DFT results

With r2SCAN, we obtain for orthorhombic ZrGe2SiO8 (Pmmm, No. 47) a volume of 9.9 Å³/atom.
With PBEsol, we obtain for β-disodium disulfide (P63/mmc, No. 194) ((11-20) plane strained biaxially by +3%) a volume of 22.5 Å³/atom. Experimentally, unstrained NaS (R-3m) has a volume of 26.23 Å³/atom (diffraction).
With PBEsol, we obtain for orthorhombic MnFe3Pt2Pd2 (Pmmm, No. 47) (-2.4% strain applied along the [100] axis) a volume of 13.5 Å³/atom.
Calculations on orthorhombic WGeSi (Cmmm, No. 65) with PBE yield a volume of 14.6 Å³/atom.
Calculations on tetragonal NaTaSO2 (P4/mmm, No. 123) with MACE-MPA-0+D3(BJ) (machine-learned potential) yield a volume of 15.5 Å³/atom.
With PET-OMat-S (machine-learned potential), we obtain for tetragonal FePtNi6 (P4/mmm, No. 123) a volume of 11.6 Å³/atom.
Calculations on Ni2In-type Rb2S (P63/mmc) with PET-OMAD-S (machine-learned potential) yield a volume of 31.7 Å³/atom. As measured, Rb2S (Fm-3m) has a volume of 37.31 Å³/atom (diffraction).
Calculations on Hf2ZrTiO8 (Pmm2) (at 4.5 GPa) with PBEsol yield a volume of 10.4 Å³/atom.
Calculations on B6PN5 (P31m) with GFN1-xTB (tight binding) yield a volume of 6.8 Å³/atom.
Calculations on monoclinic KAg3Se2 (C2/m, No. 12) ((010) plane strained biaxially by +3%) with r2SCAN yield a volume of 25.1 Å³/atom. In experiments on unstrained KAg3Se2 (C2/m), the volume is 23.98 Å³/atom (diffraction).
Calculations on MoAlB MAB phase (Cmcm, No. 63) (at p = 10 GPa) with r2SCAN yield a volume of 11.1 Å³/atom. In experiments on MoAlB (Cmcm) at ambient pressure, the volume is 11.61 Å³/atom (diffraction).
With PBEsol, we obtain for trigonal ordered Ge0.5Si0.5C (P3m1, No. 156) (ordered, space group P3m1, 25% unlike pairs) a volume of 11.2 Å³/atom.
Calculations on monoclinic ordered Ge0.4Si0.6 (Cm, No. 8) ((010) plane strained biaxially by -2%) with Tersoff (force field) yield a volume of 20.4 Å³/atom.
Calculations on orthorhombic Pb3HfNb2O9 (Cmmm, No. 65) ((001) plane strained biaxially by +1.2%) with SevenNet-0 (machine-learned potential) yield a volume of 14.3 Å³/atom.
With MACE-MPA-0 (machine-learned potential), we obtain for monoclinic Ba4InNbO8 (C2/m, No. 12) a volume of 17.3 Å³/atom.
With MACE-MPA-0+D3(BJ) (machine-learned potential), we obtain for tetragonal ordered AlP0.5Sb0.5 (P-4m2, No. 115) a volume of 24.0 Å³/atom.
Calculations on orthorhombic ordered In1.5Al0.5NSb (Cmm2, No. 35) with PBE yield a volume of 22.9 Å³/atom.
With PBEsol, we obtain for monoclinic ordered Ga0.25Sc0.5Al0.25N (P2/m, No. 10) a volume of 10.1 Å³/atom.
With r2SCAN, we obtain for orthorhombic Ru3Rh (Pmm2, No. 25) a volume of 13.6 Å³/atom.
Calculations on tetragonal cupric sulfide (P42/mmc, No. 131) (+1.6% strain applied along the [100] axis) with PBEsol yield a volume of 17.5 Å³/atom. When unstrained CuS (P63/mmc) is measured, the volume is 17.04 Å³/atom (diffraction).
With PBE, we obtain for hexagonal LaZn3C2 (P6/mmm, No. 191) a volume of 14.0 Å³/atom.
With LDA, we obtain for tetragonal scandium orthotantalate (P-4m2, No. 115) a volume of 10.1 Å³/atom.
Calculations on HgZnTe2 (P3m1) with PBEsol yield a volume of 31.1 Å³/atom.
With EAM (force field), we obtain for trigonal MoCoNi (P3m1, No. 156) a volume of 13.0 Å³/atom.
Calculations on orthorhombic MnFe2Pt4Ni5 (Pmm2, No. 25) ((100) plane strained biaxially by -2%) with LDA yield a volume of 11.9 Å³/atom.
Calculations on monoclinic Sb2SeTe2 (C2/m, No. 12) with PET-OMat-S+D3(BJ) (machine-learned potential) yield a volume of 29.3 Å³/atom. In the lab, Sb2SeTe2 (R-3m) shows a volume of 30.32 Å³/atom (302 K, diffraction).
With r²SCAN+rVV10, we obtain for MoRu2Al (Fm-3m) (at 9 GPa) a volume of 13.6 Å³/atom.
With PBE, we obtain for HfTiSi2C4 (P3m1) (-1.5% biaxial strain in the (0001) plane) a volume of 12.3 Å³/atom.
Calculations on rhombohedral ordered Hf0.8Ti0.2N (R-3m, No. 166) with optB88-vdW yield a volume of 11.3 Å³/atom.
With optB88-vdW, we obtain for monoclinic Sc5In2N7 (C2/m, No. 12) a volume of 11.9 Å³/atom.
Calculations on monoclinic nickel diphosphide with PBEsol yield a volume of 14.3 Å³/atom. In the lab, it shows a volume of 14.59 Å³/atom (diffraction).
Calculations on trigonal Sc2Ge2Te5 (P-3m1, No. 164) ((11-20) plane strained biaxially by -0.5%) with r²SCAN+rVV10 yield a volume of 28.4 Å³/atom.